Formula, Symmetry, System, lab value, Theory, Result
In4ZnCdO8, F-43m, "biaxial ε_∥ = +2%, (110) plane", -, DFT-PBEsol, density 6.710 g/cm³; avg. NN distance r_NN 2.135 Å; smallest first-neighbour distance of zinc 2.059 Å; d_max from Zn to its first coordination shell 2.104 Å; out-of-plane strain normal to (110) -1.830 %
Ni2LuSi2, I4/mmm, -, -, DFT-PBEsol, density 8.201 g/cm³; avg. NN distance r_NN 2.408 Å; cell length a 3.870 Å; lattice constant c 9.424 Å; mean bond length between the Lu site and its 16 nearest neighbours 3.014 Å
MnCo5Fe6, Pmmm, -, -, DFT-PBEsol, density 8.636 g/cm³; avg. NN distance r_NN 2.422 Å; cell length a 2.786 Å; b-axis lattice constant 5.614 Å; lattice constant c 8.416 Å; mean bond length between the Mn site and its 8 nearest neighbours 2.423 Å
Ca3PVO7, I4mm, -, -, DFT-PBE, density 3.831 g/cm³; avg. NN distance r_NN 1.971 Å; cell length a 3.762 Å; lattice constant c 19.24 Å; mean bond length between the P site and its 6 nearest neighbours 1.817 Å
CsO, P-62m, -, "CsO (Immm): density = 4.74 g/cm³ (powder, X-ray density)", DFT-PBEsol, density 5.092 g/cm³; avg. NN distance r_NN 2.187 Å; cell length a 7.699 Å; lattice constant c 5.675 Å; mean bond length between the Cs site and its 6 nearest neighbours 3.016 Å
Al2CuO4 spinel, -, -, "density = 4532 kg/m³ (293 K), a = 8.09 Å (H1_1 (spinel type), diffraction)", DFT-PBE, density 4.425 g/cm³; avg. NN distance r_NN 1.936 Å; cell length a 8.168 Å; mean bond length between the Cu site and its 4 nearest neighbours 1.976 Å
B2 TaRu, -, -, "a = 3.187 Å (diffraction); TaRu (L1_0, P4/mmm): density = 14.83 g/cm³", DFT-PBE, density 14.65 g/cm³; avg. NN distance r_NN 2.749 Å; cell length a 3.174 Å; mean bond length between the Ta site and its 8 nearest neighbours 2.749 Å
ordered Sn0.5Si0.5C, P3m1, "ordering with P3m1 symmetry, 12% of pairs unlike", -, DFT-PBE, density 5.297 g/cm³; avg. NN distance r_NN 1.996 Å; cell length a 3.349 Å; lattice constant c 22.05 Å
CoFe7, Im-3m, "biaxial ε_∥ = -1.2%, (001) plane", -, DFT-PBEsol, density 8.643 g/cm³; avg. NN distance r_NN 2.412 Å; smallest first-neighbour distance of cobalt 2.412 Å; d_max from Co to its first coordination shell 2.412 Å; out-of-plane strain normal to (001) 1.264 %
MoTaN2Cl2, P-6m2, -, -, PBE+D3(BJ), density 7.154 g/cm³; avg. NN distance r_NN 2.300 Å; cell length a 3.078 Å; lattice constant c 10.63 Å; mean bond length between the Cl site and its 3 nearest neighbours 2.495 Å
MoMn, Pm-3m, -, -, DFT (LDA), density 9.939 g/cm³; avg. NN distance r_NN 2.539 Å; cell length a 2.932 Å; mean bond length between the Mo site and its 8 nearest neighbours 2.539 Å
Sc2AlP3, P-6m2, -, -, DFT-PBEsol, density 3.260 g/cm³; avg. NN distance r_NN 2.600 Å; cell length a 3.647 Å; lattice constant c 9.279 Å; mean bond length between the P site and its 6 nearest neighbours 2.613 Å
TiYSi, P4/nmm, -, a = 4.029 Å (powder X-ray diffraction), DFT-PBEsol, density 4.574 g/cm³; avg. NN distance r_NN 2.762 Å; cell length a 3.993 Å; lattice constant c 7.508 Å; mean bond length between the Ti site and its 4 nearest neighbours 2.676 Å
PtRu2, P6_3/mmc, -, -, DFT-PBEsol, density 15.78 g/cm³; avg. NN distance r_NN 2.610 Å; cell length a 2.719 Å; lattice constant c 13.06 Å; mean bond length between the Pt site and its 12 nearest neighbours 2.733 Å
AlN, Fm-3m, under an applied pressure of 10 GPa, "AlN (2H, P63mc) at ambient pressure: density = 3.26 g/cm³", DFT-PBEsol, density 4.230 g/cm³; avg. NN distance r_NN 2.004 Å; shortest interatomic distance involving Al 2.004 Å
In2NAs, P-4m2, -, -, DFT-PBEsol, density 6.310 g/cm³; avg. NN distance r_NN 2.356 Å; cell length a 3.962 Å; lattice constant c 10.68 Å; mean bond length between the N site and its 4 nearest neighbours 2.231 Å
PtCu3, Fm-3m, -, -, DFT-PBE, density 12.28 g/cm³; avg. NN distance r_NN 2.568 Å; cell length a 5.931 Å; mean bond length between the Pt site and its 8 nearest neighbours 2.568 Å
ordered Hf0.5Ti0.5N, P-6m2, -, -, DFT-PBEsol, density 9.912 g/cm³; avg. NN distance r_NN 2.192 Å; cell length a 2.978 Å; lattice constant c 5.548 Å; mean bond length between the Ti site and its 6 nearest neighbours 2.175 Å
BiGaInI, P6_3mc, -, -, PBE+D3(BJ), density 6.014 g/cm³; avg. NN distance r_NN 2.832 Å; cell length a 5.076 Å; lattice constant c 12.88 Å; mean bond length between the I site and its 3 nearest neighbours 2.931 Å
Ge2C, P3m1, -, -, DFT (r2SCAN), density 5.747 g/cm³; avg. NN distance r_NN 2.057 Å; cell length a 3.463 Å; lattice constant c 8.751 Å; mean bond length between the C site and its 4 nearest neighbours 2.065 Å
PbCdZnO3, P4mm, -, -, r2SCAN+rVV10, density 7.594 g/cm³; avg. NN distance r_NN 2.153 Å; cell length a 4.047 Å; lattice constant c 11.56 Å; mean bond length between the Pb site and its 4 nearest neighbours 2.346 Å
Nb2TaP3, Immm, -, -, DFT (r2SCAN), density 7.827 g/cm³; avg. NN distance r_NN 2.489 Å; cell length a 3.576 Å; b-axis lattice constant 5.045 Å; lattice constant c 10.81 Å; mean bond length between the P site and its 6 nearest neighbours 2.535 Å
ordered CdS0.5Se0.5, P-6m2, -, -, DFT-PBEsol, density 6.519 g/cm³; avg. NN distance r_NN 2.761 Å; cell length a 3.902 Å; lattice constant c 6.487 Å; mean bond length between the Cd site and its 6 nearest neighbours 2.776 Å
MgZnCl4, Cmmm, -, -, DFT-PBE, density 2.874 g/cm³; avg. NN distance r_NN 2.457 Å; cell length a 8.529 Å; b-axis lattice constant 8.586 Å; lattice constant c 3.652 Å; mean bond length between the Cl site and its 3 nearest neighbours 2.516 Å